Computed values

According to GGA-PBEsol, dibarium nitride (No. 166) (pressurized to 0.5 GPa) has a density of states within about 0.2 eV of the Fermi level of 0.675 states/eV per atom, a mean Fermi velocity of 2.798 10⁵ m/s, a Drude plasma energy (mean over directions) of 2.299 eV, a Drude plasma energy (in the basal plane) of 2.685 eV, a Drude plasma energy (along c) of 1.198 eV and a resistivity times mean free path, ρλ (mean over directions) of 27.69 10⁻¹⁶ Ω m².

At the GGA-PBEsol level, MgZnO2 (No. 166) (biaxially strained by +1.5% in the (0001) plane) shows a bulk modulus of 158 GPa.

At the LDA level, α-Ta2C (P-3m1) (at 6 GPa) shows a lowest optical phonon at the zone centre (negative if imaginary) of 135.0 cm⁻¹.

At the GGA-PBEsol level, ZrTi2C3 (No. 164) shows a volume of 10.8 Å³ per atom.

According to GGA-PBEsol, Ti2Ag (No. 139) has a resistivity from phonons at 300 K (in the basal plane) of 28.46 μΩ cm, a resistivity from phonons at 300 K (along c) of 18.84 μΩ cm, an electron-phonon coupling constant λ of 0.338 and an electrons' mean free path at 300 K of 6.536 nm.

According to r²SCAN, YGa2 (No. 191) has a density of states within about 0.2 eV of the Fermi level of 0.360 states/eV per atom and a mean Fermi velocity of 6.896 10⁵ m/s.

According to GGA-PBEsol, rock-salt calcium sulfide (biaxially strained by +1.5% in the (001) plane) has a calculated band gap of 2.20 eV. Experimentally, unstrained CaS (Fm-3m) has a band gap of 4.41 eV.

According to PET-OMAD-S (machine-learned potential), AuIn2 (No. 225) (remark: without LO-TO splitting) has a highest zone-center phonon of 116 cm⁻¹.

At the GGA-PBEsol level, ZrSiC2 (No. 160) shows a calculated smallest direct gap of 0.973 eV.

At the PET-OMat-S (machine-learned potential) level, beta-magnesium silicide (uniaxial strain ε = +2.4% along [111]) shows a volume of 21.8 Å³ per atom. When unstrained Mg2Si (Fm-3m) is measured, the volume is 21.22 Å³/atom (diffraction).

According to GLLB-SC, lithium borocarbide (No. 194) (uniaxial strain ε = +0.5% along [1-100]) has a calculated smallest direct gap of 2.421 eV.

According to r²SCAN, NbTiMo (I4mm) (remark: without LO-TO splitting) has a highest zone-center phonon of 238 cm⁻¹.